DFT results

When Ti4Fe2O [C2/m, No. 12] ((001) in-plane biaxial strain of +1.5%) is calculated with PBE (remark: doubtful), the lattice constant a is 4.519 Å, the lattice constant b is 9.536 Å, the lattice constant c is 4.393 Å, the density is 5.610 g/cm³, the mean distance to the nearest neighbour is 2.016 Å and the shortest distance from Fe to its first shell of neighbours is 1.928 Å. When In4GaP5 [Imm2] (+3% uniaxial strain along [001]) is calculated with PBEsol, the lattice constant a is 4.049 Å, the lattice constant b is 20.28 Å, the lattice constant c is 5.964 Å, the density is 4.638 g/cm³, the mean distance to the nearest neighbour is 2.478 Å and the shortest distance from In to its first shell of neighbours is 2.537 Å. We ran PBEsol on ZrNbN2 [P-6m2, No. 187] and found that its lattice constant a is 3.042 Å, its lattice constant c is 5.516 Å, its density is 7.969 g/cm³, its mean distance to the nearest neighbour is 2.215 Å, its shortest distance from Zr to its first shell of neighbours is 2.270 Å and its longest distance from Zr to its first shell of neighbours is 2.270 Å. We ran r2SCAN on Sc2AlN3 [C2/m, No. 12] and found that its lattice constant a is 9.768 Å, its lattice constant b is 4.393 Å, its lattice constant c is 6.178 Å, its density is 4.199 g/cm³, its mean distance to the nearest neighbour is 2.119 Å and its β of the conventional cell is 108.5 °. We ran PBE+D3(BJ) on HfSSe [P3m1] and found that its lattice constant a is 3.656 Å, its lattice constant c is 5.925 Å, its density is 7.011 g/cm³, its mean distance to the nearest neighbour is 2.579 Å, its shortest distance from Hf to its first shell of neighbours is 2.534 Å and its longest distance from Hf to its first shell of neighbours is 2.668 Å. When LuAgNF [R3m, No. 160] is calculated with PBE+D3(BJ), the lattice constant a is 3.441 Å, the lattice constant c is 17.50 Å, the density is 8.771 g/cm³ and the mean distance to the nearest neighbour is 2.290 Å. We ran PBE on TaTiN2 [Imm2, No. 44] and found that its lattice constant a is 2.931 Å, its lattice constant b is 5.601 Å, its lattice constant c is 5.068 Å, its density is 10.25 g/cm³, its mean distance to the nearest neighbour is 2.192 Å and its shortest distance from Ta to its first shell of neighbours is 2.191 Å. When rhombohedral BaTiO3 [R3m] (at 15 GPa) is calculated with PBE, the lattice constant a is 5.559 Å, the lattice constant c is 6.809 Å, the density is 6.376 g/cm³, the mean distance to the nearest neighbour is 2.102 Å, the shortest distance from Ba to its first shell of neighbours is 2.764 Å and the longest distance from Ba to its first shell of neighbours is 2.796 Å. In the lab, BaTiO3 (P4mm) at ambient pressure shows a density of 5.9 g/cm³. In the lab, BaTiO3 (R3m) at ambient pressure shows a = 5.655, c = 6.955 Å (diffraction). When W3MoS6Se2 [P3m1, No. 156] (under uniaxial strain of +1.5% in the [11-20] direction) is calculated with PBE+D3(BJ), the lattice constant a is 3.187 Å, the lattice constant c is 24.47 Å, the density is 7.630 g/cm³, the mean distance to the nearest neighbour is 2.424 Å, the shortest distance from W to its first shell of neighbours is 2.402 Å and the longest distance from W to its first shell of neighbours is 2.532 Å. We ran rev-vdW-DF2 on Cr2OSeI2 [Pmm2, No. 25] and found that its lattice constant a is 3.517 Å, its lattice constant b is 4.780 Å, its lattice constant c is 8.469 Å, its density is 5.280 g/cm³ and its mean distance to the nearest neighbour is 2.394 Å. We ran PBE on Ba2LaCu3O7 [Pmmm] and found that its lattice constant a is 3.898 Å, its lattice constant b is 3.977 Å, its lattice constant c is 11.91 Å, its density is 6.438 g/cm³ and its mean distance to the nearest neighbour is 2.124 Å. Experiment gives Ba2LaCu3O7 (Pmmm) a = 3.923, c = 11.782 Å (La-123 structure, X-ray diffraction, on the paper's own axes). When a sheet of BiSbS3 is calculated with PBEsol, the lattice constant a is 3.824 Å, the lattice constant b is 14.10 Å, the mean distance to the nearest neighbour is 2.550 Å, the height between the outermost atoms is 6.643 Å, the shortest distance from S to its first shell of neighbours is 2.476 Å and the longest distance from S to its first shell of neighbours is 2.639 Å. We ran r2SCAN on B2PSb [R3m, No. 160] and found that its lattice constant a is 3.469 Å, its lattice constant c is 17.08 Å, its density is 4.880 g/cm³ and its mean distance to the nearest neighbour is 2.033 Å. When ScInN2 [P3m1] is calculated with PBE, the lattice constant a is 3.565 Å, the lattice constant c is 5.558 Å, the density is 5.097 g/cm³ and the mean distance to the nearest neighbour is 2.131 Å. When rhombohedral GeTe is calculated with PBEsol, the lattice constant a is 4.156 Å, the lattice constant c is 10.43 Å, the density is 6.397 g/cm³, the mean distance to the nearest neighbour is 2.831 Å and the shortest distance from Ge to another atom is 2.831 Å. Measurements on GeTe (R3m) find a = 4.165, c = 10.67 Å (rhombohedral distorted rocksalt, 309 K, hexagonal setting, neutron powder diffraction) and a density of 6.19 g/cm³ (rhombohedral). When Li4AuCuSb2 [R3m] (+3% biaxial strain in the (0001) plane) is calculated with PBEsol, the lattice constant a is 4.648 Å, the lattice constant c is 21.91 Å, the density is 6.463 g/cm³, the mean distance to the nearest neighbour is 2.712 Å, the shortest distance from Li to its first shell of neighbours is 2.684 Å and the longest distance from Li to its first shell of neighbours is 3.304 Å. We ran PBE on CsO [Immm, No. 71] (pressurized to 2 GPa) and found that its lattice constant a is 4.274 Å, its lattice constant b is 6.382 Å, its lattice constant c is 7.481 Å, its density is 4.847 g/cm³, its mean distance to the nearest neighbour is 2.223 Å and its shortest distance from Cs to its first shell of neighbours is 2.933 Å. As measured, CsO (Immm) has a = 4.322 Å (experimental cell quoted beside DFT, on the paper's own axes). As measured, CsO (Immm) at ambient pressure has a density of 4.74 g/cm³ (powder, X-ray density). When Tl6CoO4 [P42/nmc, No. 137] is calculated with PBE+U, the lattice constant a is 8.115 Å and the lattice constant c is 9.090 Å. When ordered Sc0.6Al0.4N [R-3m, No. 166] (under uniaxial strain of +0.75% in the [11-20] direction) is calculated with PBE, the lattice constant a is 3.087 Å, the lattice constant c is 37.45 Å, the density is 4.152 g/cm³, the mean distance to the nearest neighbour is 2.146 Å, the shortest distance from N to its first shell of neighbours is 2.099 Å and the longest distance from N to its first shell of neighbours is 2.228 Å. We ran PBE+D3(BJ) on ZrPtSe4 [P2/m, No. 10] (pressurized to 3 GPa) and found that its lattice constant a is 5.692 Å, its lattice constant b is 3.725 Å, its lattice constant c is 5.897 Å, its density is 8.012 g/cm³, its mean distance to the nearest neighbour is 2.575 Å and its shortest distance from Se to its first shell of neighbours is 2.537 Å. When CrGaF5 [Immm] is calculated with PBEsol (remark: doubtful), the lattice constant a is 3.788 Å and the mean distance to the nearest neighbour is 1.914 Å. We ran PBEsol on NbTi3Si8 [Pmm2, No. 25] (under uniaxial strain of -2% in the [100] direction) and found that its lattice constant a is 3.449 Å, its lattice constant b is 3.595 Å, its lattice constant c is 13.51 Å, its density is 4.572 g/cm³, its mean distance to the nearest neighbour is 2.487 Å and its shortest distance from Si to its first shell of neighbours is 2.396 Å. We ran r2SCAN on HfTi2SiO8 [Pm, No. 6] and found that its lattice constant a is 4.545 Å, its lattice constant b is 2.963 Å, its lattice constant c is 9.148 Å, its density is 5.801 g/cm³, its mean distance to the nearest neighbour is 1.890 Å and its β of the conventional cell is 90.90 °. We ran PBE on CrB-type YSi and found that its lattice constant a is 4.280 Å, its lattice constant b is 10.56 Å, its lattice constant c is 3.837 Å, its density is 4.481 g/cm³, its mean distance to the nearest neighbour is 2.728 Å and its shortest distance from Si to its first shell of neighbours is 2.503 Å. As measured, it has a = 4.25 Å (on the paper's own axes) and a density of 4.5 g/cm³ (Bf).